Task: estimate the PBE+D3(BJ) result for HfPtS4 (P2/m) (+0.75% biaxial strain in the (100) plane).
Answer: cell volume per atom 19.9 Å3/atom

Q: What does r²SCAN give for cadmium(II) selenide (CdSe) (P3₂21)?
A: The cell volume per atom is 25.2 Å3/atom.
Experiment gives CdSe (P63mc) a volume of 28.05 Å³/atom (diffraction).

Task: estimate the GGA-PBEsol result for RuCo₂IrSi₈ (Pmmm) (at 12 GPa).
Answer: cell volume per atom 12.9 Å3/atom

Q: What does PET-OMat-S (machine-learned potential) give for ordered Ca₀.₅Sr₀.₅TiO₃ (Pmm2) (-0.5% biaxial strain in the (001) plane)?
A: The cell volume per atom is 12.4 Å3/atom.

Task: estimate the GGA-PBEsol result for FeNiB₂ (Amm2) (+1% uniaxial strain along [010]).
Answer: cell volume per atom 7.8 Å3/atom

Q: What does GGA-PBE give for NaRuO₂ (R3̄m)?
A: The cell volume per atom is 11.1 Å3/atom.
Measurements on it find a volume of 10.84 Å³/atom (diffraction).

Q: What does GGA-PBE give for distrontium nitride (Sr₂N) (R3̄m) (+1% uniaxial strain along [0001])?
A: The cell volume per atom is 30.8 Å3/atom.

Q: What does GGA-PBEsol give for ordered MgSn₀.₅Si₀.₅Sb₂ (I4̄)?
A: The cell volume per atom is 32.1 Å3/atom.

Q: What does PBEsol+D3 give for B2 caesium bromide?
A: The cell volume per atom is 37.4 Å3/atom.

Q: What does PET-OMat-S (machine-learned potential) give for W4CrN5 (I4/m) (at 3 GPa)?
A: The cell volume per atom is 10.0 Å3/atom.

Task: estimate the vdW-DF result for YInGa₂N₄ (Pmmm) (at 15 GPa).
Answer: cell volume per atom 11.8 Å3/atom

Q: What does GGA-PBEsol give for Mg₂BiSbN₄ (I4̄m2)?
A: The cell volume per atom is 12.4 Å3/atom.